Computed values

Crystal  Space group  measured  Functional  Result
Rb2CrH5  P4/mmm  -  r2SCAN meta-GGA  maximum sphere-projected spin moment 2.20 μ_B
CoLuSi  Pnma  -  r2SCAN meta-GGA  maximum sphere-projected spin moment 0.84 μ_B; mean spin-splitting energy over the uppermost 1 eV of the occupied bands 0.040 eV; mean spin splitting ⟨ΔE_s⟩ of the empty bands (lowest 1 eV) 0.052 eV; maximal spin polarization P of the charge current 14 %
Fe6MgGe4  R-3m  -  r2SCAN meta-GGA  maximum sphere-projected spin moment 2.66 μ_B; energy of the most stable non-altermagnetic spin configuration with respect to the most stable altermagnetic one -299 meV per magnetic atom
Rh5Co  Pmmm  -  r2SCAN meta-GGA  maximum sphere-projected spin moment 2.18 μ_B
GeVO2  C2/m  -  r2SCAN+U  maximum sphere-projected spin moment 1.48 μ_B
CoCa2  Pnma  -  r2SCAN+rVV10  maximum sphere-projected spin moment 1.72 μ_B; energy of the most stable non-altermagnetic spin configuration with respect to the most stable altermagnetic one -2.5 meV per magnetic atom
Ga8Mn4La  I4/mmm  -  r2SCAN meta-GGA  maximum sphere-projected spin moment 3.42 μ_B; energy of the most stable non-altermagnetic spin configuration with respect to the most stable altermagnetic one -31 meV per magnetic atom
Na3Ni(AsO4)(CO3)  P21/m  -  r2SCAN+U  maximum sphere-projected spin moment 1.70 μ_B
double perovskite CoCa2TeO6  -  ordered moment = 2.37 μB (for Co, 2.2 K, neutron powder diffraction)  r2SCAN+U  maximum sphere-projected spin moment 2.62 μ_B; energy of the most stable non-altermagnetic spin configuration with respect to the most stable altermagnetic one -0.8 meV per magnetic atom
CuCo2Ta  P4/mmm  -  r2SCAN meta-GGA  maximum sphere-projected spin moment 0.50 μ_B
Ni4U3Si4  Immm  -  r2SCAN meta-GGA  maximum sphere-projected spin moment 2.12 μ_B
Li3Ca2US6  C2/m  -  r2SCAN meta-GGA  maximum sphere-projected spin moment 1.20 μ_B
Ca2UH8  Immm  -  r2SCAN meta-GGA  maximum sphere-projected spin moment 1.60 μ_B
Al2Fe3Ge3  P-1  -  r2SCAN meta-GGA  maximum sphere-projected spin moment 1.76 μ_B
MoScAc2O6  P21/c  -  r2SCAN+U  maximum sphere-projected spin moment 1.71 μ_B; mean spin-splitting energy over the uppermost 1 eV of the occupied bands 0.015 eV; mean spin splitting ⟨ΔE_s⟩ of the empty bands (lowest 1 eV) 0.026 eV; energy of the most stable non-altermagnetic spin configuration with respect to the most stable altermagnetic one 0.1 meV per magnetic atom
NbCrF6  I4/mmm  -  r2SCAN+U  maximum sphere-projected spin moment 3.11 μ_B